Formula & Symmetry & Case & expt. & Theory & Remark & Result \\
\hline
hexagonal Co$_3$Hf$_3$Ge$_2$Si & P$\bar{6}$ & - & - & MACE-MPA-0 (machine-learned potential) & - & E$_f$ -0.70 eV/atom \\
orthorhombic Sn$_7$C & Amm2 & - & - & DFT-r2SCAN & doubtful: the result may have an error that comes from the set-up or the analysis & d$_{avg}$ (Sn site to first-shell neighbours) 2.734 Å \\
hexagonal BiAg$_2$ & P6/mmm & - & - & PBE+D3(BJ) & without LO-TO splitting & highest-frequency Γ mode without LO–TO splitting 137 cm⁻¹ \\
hexagonal gallium(II) sulfide & - & - & band gap = 2.5 eV & GW (G₀W₀@PBE) & - & theoretical band gap E$_g$ 2.34 eV \\
CdI2 & - & sheet, -1% biaxial strain in its plane & - & DFT-PBE & - & m$_e$* 0.49 mₑ \\
LiCuS & P63/mmc & - & - & LDA (VWN) & - & m$_e$* 0.15 mₑ \\
CdI2-type magnesium bromide & - & under biaxial strain of +0.5% in the (0001) plane & - & PBE+D3(BJ) & - & average volume per atom 26.5 A^3/atom \\
monoclinic Al$_2$NiCo & P2/m & under biaxial strain of -0.75% in the (010) plane & - & WC & - & theoretical band gap E$_g$ 0.00 eV \\
orthorhombic WTa$_3$Si$_8$ & Immm & - & - & MACE-MPA-0 (machine-learned potential) & - & average volume per atom 14.2 A^3/atom \\
monoclinic Al$_2$GaScN$_4$ & Pm & under biaxial strain of -1.6% in the (001) plane & - & DFT-HSE06 & - & theoretical E$_g$^dir 4.573 eV \\
rhombohedral LAO & - & [1$\bar{1}$00] axis strained by +2.4%, remaining dimensions unchanged & - & DFT (LDA) & - & mean nearest-neighbour distance 2.014 Å; smallest first-neighbour distance of lanthanum 2.482 Å; first-shell La bond distance (max.) 2.925 Å \\
orthorhombic SnZnPAs & I2$_1$2$_1$2$_1$ & under biaxial strain of +1% in the (001) plane & - & HSE06@PBE & - & theoretical E$_g$^dir 0.790 eV \\
Zr7Co6 & R-3m & - & - & DFT-PBE & - & E$_f$ -0.26 eV/atom \\
cubic cobalt & Fm$\bar{3}$m & - & Young's modulus = 199.7 GPa (β (fcc), 298 K), C11 = 225 GPa (298 K); Co (P63/mmc): shear modulus = 75 GPa & revPBE & - & average DOS within approximately ±0.2 eV of the Fermi level 1.184 states/eV per atom; Fermi velocity averaged over the Fermi surface 3.700 10⁵ m/s; spin polarization ratio near the Fermi energy -74.23 %; Hill shear modulus 86.06 GPa; modulus of elasticity (Hill average) 223.7 GPa; elastic constant C$_{11}$ 250.3 GPa \\
trigonal GaInP$_2$ & P3m1 & - & GaInP2 (alloy, F-43m): band gap = 1.9 eV (295 K) & PW91 & - & theoretical E$_g$^dir 0.464 eV \\
PdPtGeSi & Pm & - & - & DFT-PBE & - & average volume per atom 16.1 A^3/atom \\